First-principles data

Compound	Space group	Theory	Result	expt.
trigonal ordered Mg2.5Zn1.5Ta2O9	No. 143	HSE06 hybrid DFT	theoretical minimum direct band gap 5.40 eV	-
tetragonal Ba1 Li2 S2	No. 139	HSE06 hybrid DFT	theoretical minimum direct band gap 2.93 eV	-
TlSe-type indium monotelluride	-	HSE06 hybrid DFT	theoretical minimum direct band gap 0.20 eV	band gap 0.4 eV (tetragonal TlSe-type, 77 K, scanning tunnelling spectroscopy)
K2TeS2	Imm2	HSE06 hybrid DFT	theoretical minimum direct band gap 1.75 eV	-
rhombohedral Li1 Pb2 Rb1 Te3	No. 160	HSE06 hybrid DFT	theoretical minimum direct band gap 2.00 eV	-
rhombohedral LiNbCl6 (lithium hexachloroniobate)	No. 148	HSE06 hybrid DFT	theoretical minimum direct band gap 3.28 eV	-
tetragonal K2PdCl4 (potassium tetrachloropalladate(II))	No. 123	HSE06 hybrid DFT	theoretical minimum direct band gap 3.16 eV	optical gap 1.83 eV (single crystal, 8 K, optical absorption)
Na4Al3Si3O12I	P-43n	HSE06 hybrid DFT	theoretical minimum direct band gap 5.47 eV; theoretical Eg^SOC 5.18 eV	-
AgAlGeSe4	I-4	HSE06 hybrid DFT	theoretical minimum direct band gap 2.60 eV	-
monoclinic ZnIn2S4 (zinc indium sulfide)	No. 11	HSE06 hybrid DFT	theoretical minimum direct band gap 2.48 eV	ZnIn2S4 (hexagonal, P63mc): band gap 2.4 eV (powder, UV-vis diffuse reflectance)
rhombohedral CsSnBr3 (cesium tin bromide)	No. 167	r2SCAN+rVV10	theoretical minimum direct band gap 0.70 eV	-
cubic Au1 Sb1 Sr2	No. 225	HSE06 hybrid DFT	theoretical minimum direct band gap 0.96 eV; calculated density 6.64 g cm⁻³; decomposition energy (negative if stable) 16 meV per atom	-
monoclinic Cl1 I2 Ir1	No. 12	HSE06 hybrid DFT	theoretical minimum direct band gap 2.38 eV	-
orthorhombic In1 Pb2 S4 Tl1	No. 65	r2SCAN+rVV10	theoretical minimum direct band gap 0.92 eV	-
tetragonal SrHI (strontium hydride iodide)	No. 129	HSE06 hybrid DFT	theoretical minimum direct band gap 4.20 eV	-
monoclinic Bi2 Na1 S4 Tl1	No. 10	HSE06 hybrid DFT	theoretical minimum direct band gap 0.57 eV	-
Si2N2ICl	P21	HSE06 hybrid DFT	theoretical minimum direct band gap 5.13 eV	-
Ga3AsS3	Pmn21	r2SCAN meta-GGA	theoretical minimum direct band gap 0.30 eV	-
tetragonal Cu1 K2 O4 Ta1	No. 123	HSE06 hybrid DFT	theoretical minimum direct band gap 3.36 eV; theoretical Eg^SOC 3.12 eV	-
CsPdTe2	C2/m	HSE06 hybrid DFT	theoretical minimum direct band gap 1.18 eV	-
monoclinic ZrSe3 (zirconium triselenide)	No. 11	HSE06 hybrid DFT	theoretical minimum direct band gap 1.38 eV	-
tetragonal K1 Mg1 N1	No. 129	HSE06 hybrid DFT	theoretical minimum direct band gap 2.43 eV; calculated density 2.65 g cm⁻³; decomposition energy (negative if stable) 254 meV per atom	-
InAsO4	I-4	HSE06 hybrid DFT	theoretical minimum direct band gap 5.09 eV	-
rhombohedral B2 Ba2 Ca1 O6	No. 166	HSE06 hybrid DFT	theoretical minimum direct band gap 6.01 eV	-